Computed values

PET-MAD-S 1.6 (machine-learned potential) predicts that InGa3Al2N6 (P3m1) (-1% biaxial strain in the (11-20) plane) has a V/N of 11.6 Å^3/atom. r2SCAN predicts that epsilon-FeHO₂ has a net spin moment of 1.25 μB per atom. PBEsol predicts that NiPdSi (#156) (under uniaxial strain of +0.5% in the [11̄00] direction) has a V/N of 12.6 Å^3/atom. PET-MAD-S 1.6+D3(BJ) (machine-learned potential) gives TiSi2O6 (C222) (-1.2% biaxial strain in the (100) plane) a V/N of 15.3 Å^3/atom. PBE gives O₂Si (#180) (+1.6% (101̄0) biaxial strain) (remark: doubtful) a harmonic mean of the directional hole effective masses of 2.946 m_0 and a total energy per atom referenced to zero strain of 4.427 meV/atom. PBEsol gives BiCl₆Cs₂Li (#225) a V/N of 28.8 Å^3/atom. PBE gives CoFeNi₂ (#216) (remark: doubtful: it includes the strain energy of another functional's geometry) a ΔHf of 0.04 eV per atom. PBE gives FeCo6Pt7 (P4/mmm) (-1.5% biaxial strain in the (001) plane, other dimensions held) an average distance from each atom to its closest neighbor of 2.646 Å, a shortest Fe–X distance (X in the first shell) of 2.659 Å and a maximum first-shell bond length around iron of 2.676 Å. revPBE predicts that AgAuMgSn (#216) has a V/N of 20.5 Å^3/atom. PET-MAD-S 1.6 (machine-learned potential) gives C₅Ti₂V₂W (#160) a G_VRH of 170.5 GPa, a Hill Young's modulus EH of 418.0 GPa, a C11 of 470.4 GPa, a C12 of 127.2 GPa, a C13 of 160.6 GPa and a C33 of 449.3 GPa. PBE predicts that L12 Ir₃Zr (remark: without LO-TO splitting) has a top zone-centre optical mode of 202 cm^-1. rev-vdW-DF2 gives a two-dimensional (2D) nanosheet of PtSSe (remark: doubtful) an ionization potential (IP) of 5.72 eV. PET-OMat-S (machine-learned potential) gives Mg2CdZn3O6 (Pmmm) (-1.6% biaxial strain in the (001) plane) a V/N of 10.5 Å^3/atom. PET-OMat-S+D3(BJ) (machine-learned potential) predicts that LuNiP (#216) (remark: without LO-TO splitting) has a top zone-centre optical mode of 264 cm^-1. TPSS predicts that C₆Si₅Sn (#156) (-2.4% biaxial (0001) strain at constant perpendicular cell length) has an effective mass of electrons of 0.51 m_0. TASK gives In2BN3 (P63mc) a calculated bandgap energy of 1.07 eV. PBE gives NiAs-type CrTe (P63/mmc) (+1.5% shear strain between [11-20] and [0001]) a net spin moment of 1.92 μB per atom. In the lab, unstrained CrTe (P63/mmc) shows a saturation moment per atom of 1.25 μB. MACE-MPA-0 (machine-learned potential) gives LaTi2TaO8 (I-4m2) an incompressibility of 173 GPa. rev-vdW-DF2 predicts that BiIW (#187) has a unit-cell parameter a of 3.394 Å, a c lattice constant of 15.32 Å, a D_calc of 11.29 g/cm^3, an average distance from each atom to its closest neighbor of 2.866 Å, a shortest W–X distance (X in the first shell) of 2.831 Å and a maximum first-shell bond length around tungsten of 2.901 Å. r²SCAN+rVV10 predicts that CSiSnTi (#160) has a net spin moment of 0.08 μB per atom. GFN1-xTB (tight binding) gives 6H-CSi (+0.8% (0001) biaxial strain) a harmonic mean of the directional hole effective masses of 0.886 m_0, a total energy per atom referenced to zero strain of 2.192 meV/atom and a mean in-plane stress σ∥ (positive = tensile) of 3.838 GPa. When unstrained CSi (6H, P63mc) is measured, the hole mass is 1 m_e. TASK gives cubic perovskite BaO₃Sn a calculated direct band gap of 2.817 eV. Measurements on it find a smallest direct gap of 3.57 eV (cubic perovskite, single crystal, 300 K, STEM-EELS). PET-OMat-S+D3(BJ) (machine-learned potential) predicts that PtSiTi (#216) has a longitudinal wave speed cL in a polycrystal of 5.454 km/s, a transverse elastic wave velocity in the polycrystal of 2.856 km/s and a Debye temperature derived from elastic moduli of 373.4 K. r2SCAN predicts that tiemannite (HgSe) (P = 0.5 GPa) has a V/N of 29.4 Å^3/atom. Experiment gives HgSe (F-43m) at ambient pressure a volume of 27.98 Å³/atom (diffraction). PBEsol predicts that C₂Ge₂Si₃Sn (#8) (under uniaxial strain of -1% in the [001] direction) has a V/N of 16.5 Å^3/atom. LDA predicts that CoPSe₃ (#148) (P = 8 GPa) has a mean density of states in a window of roughly ±0.2 eV centred on EF of 0.412 states/eV per atom. MACE-MPA-0 (machine-learned potential) predicts that Au₅Cu₃ (#139) has a G_VRH of 32.18 GPa, a Hill Young's modulus EH of 89.36 GPa, a C11 of 171.8 GPa, a C12 of 104.7 GPa, a C13 of 124.1 GPa and a C33 of 153.6 GPa. SevenNet-l3i5 (machine-learned potential) gives Fe₂Ni₂Pd₃Pt (#25) (+1.6% (001) biaxial strain) a total energy per atom referenced to zero strain of 4.534 meV/atom and a mean in-plane stress σ∥ (positive = tensile) of 3.183 GPa. r2SCAN predicts that ZrTiWSi6 (P2) (+0.75% biaxial strain in the (001) plane) has a V/N of 14.7 Å^3/atom. LDA predicts that a two-dimensional (2D) nanosheet of ReS₄W has an average distance from each atom to its closest neighbor of 2.377 Å, a vertical height h between the lowest and highest atoms of 3.291 Å, a unit-cell parameter a of 3.080 Å, a unit cell dimension b of 5.435 Å and a mean distance d_avg of the 6 nearest atoms from the W site of 2.402 Å. PBEsol predicts that Hf₂O₈TiW (#47) (remark: doubtful) has a net spin moment of 0.08 μB per atom. PBEsol+D3(BJ) gives Hg₅S₆Zn (#6) (at the lattice parameters of CdHg₅S₆) a calculated bandgap energy of 0.00 eV.